GGA-PBE gives sodium lanthanum oxide (space group No. 141) a B_0 of 83 GPa.
DFT-LDA predicts that the point defect Ta(Nb) in TiNbCuAl5 (space group No. 123) (sublattice concentration 1/4) has a D(E) averaged from about 0.4 eV below to about 0.4 eV above E_F of 0.692 states/eV per atom.
r²SCAN+D3(BJ)-ATM predicts that the (100) facet of Sc3RuC4 (space group No. 71) (6.6 Å thick layer) (remark: doubtful: it includes the strain energy of another functional's geometry) has an E_surf of 2.46 J m-2.
rev-vdW-DF2 predicts that alpha-titanium trichloride has a volume of 22.3 Å³ per atom. Experiment gives TiCl3 (R-3) a volume of 24.04 Å³/atom (diffraction).
r²SCAN+D3(BJ) gives an isolated sheet of 3R-tantalum disulfide (space group No. 160) (thickness of 2 layers) a D(E) averaged from about 0.2 eV below to about 0.2 eV above E_F of 0.753 states/eV per atom.
r²SCAN predicts that the point defect N(O) (site 2 of 10) in Ta2NbVO10 (space group No. 6) (doped with 10% nitrogen) has a length of lattice vector a of 3.898 Å, a lattice constant b of 3.818 Å, a c of 12.79 Å, a mean dopant-site bond length (CN = 2) of 2.011 Å and a relative variation of the volume per atom of 1.104 %.
GGA-PBE gives the (11-20) facet of ordered Mg0.25Zn0.75O (space group No. 156) (6.5 Å thick layer) an ionization potential of 5.94 eV.
LAK gives HfTiV2O8 (space group No. 6) a magnetic moment per atom of 0.17 μB/atom.
ADP (force field) predicts that the (111) facet of Ta3Cu (space group No. 221) (7.0 Å thick layer) has an E_surf of 2.14 J m-2.
GGA-PBEsol predicts that Te substituting for S in a sheet of WS2 (1 in 24) (remark: doubtful) has an ionization potential of 5.75 eV.
GGA-PBEsol predicts that Ta3Nb3C2B4 (space group No. 164) has a D(E) averaged from about 0.4 eV below to about 0.4 eV above E_F of 0.316 states/eV per atom.
rev-vdW-DF2 gives the (001) facet of η-AuSn4 (space group No. 68) (6.7 Å thick layer) (remark: doubtful: it includes the strain energy of another functional's geometry) an E_surf of 0.59 J m-2.
GGA-PBE gives an isolated sheet of GaBiSb6Se4Te8 (remark: doubtful: it includes the strain energy of another functional's geometry) a mixing energy relative to isostructural BiSb3Se2Te4 and GaSb3Se2Te4 sheets of 2.912 meV/atom.
PBE0@PBE predicts that the (010) facet of ordered AlP0.5As0.5 (space group No. 8) (17.9 Å thick layer) has a theoretical electronic band gap of 2.38 eV.
GGA-PBE gives the (110) facet of CoNiAl2 (space group No. 123) (6.1 Å thick layer) a magnetic moment per atom of 0.05 μB/atom.
vdW-DF-cx predicts that Pt5Ga3 (space group No. 65) has a D(E) averaged from about 0.4 eV below to about 0.4 eV above E_F of 0.309 states/eV per atom.